DFT results

When a neutral missing Ni atom (V_Ni) in Cs₂Pt₂NiSe₄ (space group Fmmm, No. 69) (simulation box of 36 atoms) is calculated with DD-RSH-CAM, the computed largest Eg near the Fermi energy is 1.091 eV, the computed energy of the lowest unoccupied state relative to the highest occupied state is 0.920 eV, the net spin magnetisation per cell is 2 μB and the highest spin magnetic moment among all atomic sites is 0.280 μB.
We ran B1WC on Sr2Mn2OSe2F2 (space group I4/mmm) and found that its computed largest Eg near the Fermi energy is 2.393 eV, its computed energy of the lowest unoccupied state relative to the highest occupied state is 2.393 eV and its highest spin magnetic moment among all atomic sites is 4.390 μB.
We ran vdW-DF-cx+U on a Cd-for-Zn substitution (Cd_Zn) in ilmenite-type ZnTiO₃ (substituted fraction x = 1/8) and found that its computed largest Eg near the Fermi energy is 3.473 eV and its computed energy of the lowest unoccupied state relative to the highest occupied state is 3.473 eV. As measured, undoped ZnTiO3 (R-3) has a band gap of 3.06 eV.
When Ta substituting for Zn in ilmenite-type ZnGeO3 (space group R-3) (12.5% Ta) is calculated with GGA-PBEsol, the computed largest Eg near the Fermi energy is 1.414 eV and the computed energy of the lowest unoccupied state relative to the highest occupied state is 0.000 eV.
We ran HSE06 on a Rh-for-Sb substitution (Rh_Sb) (site 1 of 2) in trigonal GeSb₄Te₇ (substituted fraction x = 1/12) and found that its computed largest Eg near the Fermi energy is 0.500 eV and its computed energy of the lowest unoccupied state relative to the highest occupied state is 0.500 eV. In experiments on GeSb4Te7 (amorphous), the optical gap is 0.5 eV (film, optical transmission).
We ran r²SCAN on a Zn-for-Al substitution (Zn_Al) in CrAlF₆ (space group P3̄1c, No. 163) (substituted fraction x = 1/6) and found that its computed largest Eg near the Fermi energy is 3.107 eV and its computed energy of the lowest unoccupied state relative to the highest occupied state is 0.000 eV.
We ran M06-2X on Pb substituting for Hg in β-HgS (space group F-43m) (3.7% Pb) (remark: doubtful) and found that its computed largest Eg near the Fermi energy is 2.447 eV, its computed energy of the lowest unoccupied state relative to the highest occupied state is 2.447 eV and its net spin magnetisation per cell is 0.017 μB. When HgS (F-43m) is measured, the optical gap is 0.54 eV (film, absorption edge from transmission and reflection).
When a neutral Ge-on-Si antisite (next to 2 Ge and 2 Si) in SnGeSi4 (space group I-4m2) (30-atom cell) is calculated with r²SCAN+SOC, the computed largest Eg near the Fermi energy is 0.385 eV and the computed energy of the lowest unoccupied state relative to the highest occupied state is 0.385 eV.
We ran HSE06 on an Ag-for-Ge substitution (Ag_Ge) (site 2 of 2) in HfGe₃O₈ (space group P2/m, No. 10) (substituted fraction x = 1/12) and found that its computed largest Eg near the Fermi energy is 1.642 eV, its computed energy of the lowest unoccupied state relative to the highest occupied state is 1.642 eV, its net spin magnetisation per cell is 1 μB and its highest spin magnetic moment among all atomic sites is 0.366 μB.
When In₂GaAlTe₄ (space group I4̄2m, No. 121) is calculated with HSE06, the computed largest Eg near the Fermi energy is 0.282 eV and the computed energy of the lowest unoccupied state relative to the highest occupied state is 0.282 eV.
When a neutral Fe-on-S antisite defect (Fe_S) in NaFeS₂O₈ (space group C2/m, No. 12) (simulation box of 36 atoms) is calculated with r²SCAN+rVV10 (remark: not the ground state), the computed largest Eg near the Fermi energy is 1.119 eV and the computed energy of the lowest unoccupied state relative to the highest occupied state is 1.119 eV.
We ran SG4 on a neutral Te vacancy in MgTe (space group P42/mnm) (32-atom cell) and found that its computed largest Eg near the Fermi energy is 1.621 eV and its computed energy of the lowest unoccupied state relative to the highest occupied state is 1.621 eV. In the lab, undoped MgTe (F-43m) shows a band gap of 3.6 eV.